With DFT-PBE, we obtain for AsFeMn (P-62m) (at 6 GPa) a magnetic moment per atom of 1.39 μB per atom. With DFT-PBEsol, we obtain for La2MoN2O2 (P-6m2) (at 10 GPa) a magnetic moment per atom of 0.13 μB per atom. With DFT-PBEsol, we obtain for FeMnPt (P3m1) (remark: not the ground state) a magnetic moment per atom of 2.12 μB per atom. Calculations on CoFe2Ni (Pmm2) (+3.6% shear strain between [001] and [010]) with DFT-PBEsol yield a magnetic moment per atom of 1.73 μB per atom. Calculations on Fe6Ga6Zr (Immm) with DFT-PBE yield a magnetic moment per atom of 0.84 μB per atom. With rev-vdW-DF2, we obtain for Br4CrFe (Cm) a magnetic moment per atom of 1.31 μB per atom. Calculations on 3C-BaO3Ru (at 6 GPa) with optB86b-vdW yield a magnetic moment per atom of 0.22 μB per atom. In the lab, BaO3Ru (3C cubic perovskite, Pm-3m) at ambient pressure shows a saturation moment per atom of 0.16 μB. With LAK, we obtain for PdMnSb (I-4m2) (remark: not the ground state) a magnetic moment per atom of 0.00 μB per atom. Experiment gives PdMnSb (C1b, F-43m) a saturation moment per atom of 1.32 μB. With DFT (LDA), we obtain for Cr5Te8 (P-3m1) a magnetic moment per atom of 1.08 μB per atom. In experiments on CrTe1.6 (alloy, C2/m), the saturation moment per atom is 0.9231 μB (saturation magnetization). With RPBE, we obtain for C14 Laves phase NbFe2 (P63/mmc) a magnetic moment per atom of 0.90 μB per atom. Calculations on CoZn (P-6m2) (+0.75% biaxial strain in the (0001) plane) with WC yield a magnetic moment per atom of 0.62 μB per atom. Calculations on C2ErV (R-3m) with DFT-r2SCAN yield a magnetic moment per atom of 0.75 μB per atom. Calculations on GaMn (P4/mmm) (on the lattice of TiGa) with DFT-r2SCAN yield a magnetic moment per atom of 1.81 μB per atom. With DFT-PBEsol, we obtain for IrNiRu (P3m1) (remark: doubtful) a magnetic moment per atom of 0.00 μB per atom. With DFT-PBEsol, we obtain for DyTaO4 (P2/c) (+1% biaxial strain in the (010) plane) a magnetic moment per atom of 0.83 μB per atom. Calculations on Co3Cr8MgO16 (P-4m2) with DFT-r2SCAN yield a magnetic moment per atom of 0.54 μB per atom. With DFT-PBEsol, we obtain for Heusler AlFe2Mn (remark: not the ground state) a magnetic moment per atom of 0.50 μB per atom. As measured, it has a saturation moment per atom of 0.395 μB (L2_1). With DFT-PBE, we obtain for NbO8Ti3 (C2/m) (+1.2% biaxial strain in the (001) plane) a magnetic moment per atom of 0.06 μB per atom. Calculations on CuGd3Mg8Zn6 (P-62m) with PBE+U yield a magnetic moment per atom of 0.41 μB per atom. With DFT-PBEsol, we obtain for Mn (Im-3m) (remark: not the ground state) a magnetic moment per atom of 0.76 μB per atom. Calculations on FeNbO4 (Cmmm) (spins alternating (110) planes) with DFT (LDA) yield a magnetic moment per atom of 0.00 μB per atom. With PBE+U, we obtain for F4LiV (P2_1/c) a magnetic moment per atom of 0.33 μB per atom. With DFT (LDA), we obtain for Mn3NPt (P-4m2) (-2.4% biaxial strain in the (001) plane) a magnetic moment per atom of 0.00 μB per atom. With PW91, we obtain for Co5Ru3 (P-6m2) a magnetic moment per atom of 1.03 μB per atom.